WZrS2Se2 (space group P3m1), +1.6% biaxial strain in the (0001) plane, other dimensions held / r2SCAN+rVV10 / density of states within about 0.2 eV of the Fermi energy 0.310 states/eV per atom / total energy per atom referenced to zero strain 7.494 meV atom⁻¹ / average in-plane stress (σ_xx + σ_yy)/2 (tensile > 0) 3.366 GPa
Zr2MoAg (space group P4/mmm, tetragonal) / WC / density of states within about 0.2 eV of the Fermi energy 0.875 states/eV per atom / mean Fermi speed 3.715 10⁵ m/s
VCo (space group Pm-3m, cubic) / r2SCAN / density of states within about 0.2 eV of the Fermi energy 0.503 states/eV per atom / mean Fermi speed 3.117 10⁵ m/s / spin polarization around the Fermi energy 68.29 % / highest spin magnetic moment among all atomic sites 1.551 μ_B
Y2Ga2Se (space group R-3m, rhombohedral) / r2SCAN+SOC / density of states within about 0.2 eV of the Fermi energy 0.216 states/eV per atom
MAX-phase Ti2CGe / MS-PBEl / density of states within about 0.2 eV of the Fermi energy 0.385 states/eV per atom
TiMoCu (space group P4/nmm, tetragonal) / LDA / density of states within about 0.2 eV of the Fermi energy 0.541 states/eV per atom
HfSi2 (space group P6222, hexagonal) / rVV10 / density of states within about 0.2 eV of the Fermi energy 0.366 states/eV per atom
OsPdP (space group F-43m, cubic), on the lattice of OsPdAs / r2SCAN+SOC / density of states within about 0.2 eV of the Fermi energy 0.468 states/eV per atom / mean Fermi speed 6.365 10⁵ m/s
In4SSe5 (space group C2/m, monoclinic) / optB88-vdW / density of states within about 0.2 eV of the Fermi energy 0.113 states/eV per atom
Au6BSn2 (space group Fm-3m, cubic) / GAM / density of states within about 0.2 eV of the Fermi energy 0.325 states/eV per atom / arithmetic mean of the Voigt and Reuss shear moduli 17.27 GPa / polycrystalline Young's modulus (Hill) 48.30 GPa / elastic stiffness c11 104.1 GPa / elastic stiffness c12 66.87 GPa / elastic stiffness c44 16.42 GPa
Ag, +1.5% biaxial strain in the (111) plane / optB86b-vdW / density of states within about 0.2 eV of the Fermi energy 0.270 states/eV per atom / mean Fermi speed 14.08 10⁵ m/s / free-carrier plasma energy averaged over all directions 9.087 eV / basal-plane Drude plasma energy ħω_p 9.054 eV / unscreened plasma frequency along c 9.152 eV / orientation-averaged ρλ product 8.545 10⁻¹⁶ Ω m²; vs experiment: unstrained Ag (Fm-3m): plasma energy = 9.1 eV (300 K, infrared Drude fit), plasma energy = 8.9 eV (Drude fit to optical data), plasma energy = 8.88 eV (Drude fit to reflectance)
CsCu4P3 (space group R-3m, rhombohedral) / r2SCAN / density of states within about 0.2 eV of the Fermi energy 0.450 states/eV per atom
LaTi2NiPd (space group I4mm, tetragonal) / r2SCAN / density of states within about 0.2 eV of the Fermi energy 0.898 states/eV per atom
NbZrAg (space group I4mm, tetragonal) / r2SCAN / density of states within about 0.2 eV of the Fermi energy 0.782 states/eV per atom / mean Fermi speed 3.673 10⁵ m/s / free-carrier plasma energy averaged over all directions 4.704 eV / basal-plane Drude plasma energy ħω_p 4.624 eV / unscreened plasma frequency along c 4.859 eV / orientation-averaged ρλ product 11.79 10⁻¹⁶ Ω m²
Pd8TeS (space group P-4, tetragonal), -0.8% biaxial strain in the (001) plane / rMS-RPBEl / density of states within about 0.2 eV of the Fermi energy 0.471 states/eV per atom
ZrTaIr6 (space group P4/mmm, tetragonal) / WC / density of states within about 0.2 eV of the Fermi energy 0.504 states/eV per atom
Cu2P (space group Fm-3m, cubic) / SG4 / density of states within about 0.2 eV of the Fermi energy 0.383 states/eV per atom / mean Fermi speed 7.885 10⁵ m/s / arithmetic mean of the Voigt and Reuss shear moduli 52.54 GPa / polycrystalline Young's modulus (Hill) 140.2 GPa / elastic stiffness c11 197.7 GPa / elastic stiffness c12 113.2 GPa
NiPdSn (space group I4/mmm, tetragonal) / WC / density of states within about 0.2 eV of the Fermi energy 0.695 states/eV per atom
Sr2Ge3Al5 (space group P-4m2, tetragonal) / optB88-vdW (remark: doubtful) / density of states within about 0.2 eV of the Fermi energy 0.380 states/eV per atom
Hf3CuAl3Si2 (space group P-62m) / HSE06 / density of states within about 0.2 eV of the Fermi energy 0.213 states/eV per atom
CoNiTe2O2 (space group P4mm), +1.2% biaxial strain in the (001) plane / LDA+U / density of states within about 0.2 eV of the Fermi energy 0.691 states/eV per atom / spin polarization around the Fermi energy -21.38 % / highest spin magnetic moment among all atomic sites 2.274 μ_B
AuPdIn2 (space group Pm, monoclinic) / PBEsol (remark: doubtful: it relaxed to a cell whose proportions differ from the given one's by over 8%) / density of states within about 0.2 eV of the Fermi energy 0.415 states/eV per atom / mean Fermi speed 7.634 10⁵ m/s / arithmetic mean of the Voigt and Reuss shear moduli 23.67 GPa / polycrystalline Young's modulus (Hill) 65.89 GPa / free-carrier plasma energy averaged over all directions 7.047 eV / orientation-averaged ρλ product 10.09 10⁻¹⁶ Ω m²
Zr3N2 (space group R-3m, rhombohedral), at 1.5 GPa / r2SCAN (remark: doubtful: the average over energy may be far from the value at the Fermi level itself, and can even change the other way) / density of states within about 0.2 eV of the Fermi energy 0.425 states/eV per atom
Al4NAsSb2 (space group R3m, rhombohedral) / HSE06 / density of states within about 0.2 eV of the Fermi energy 0.073 states/eV per atom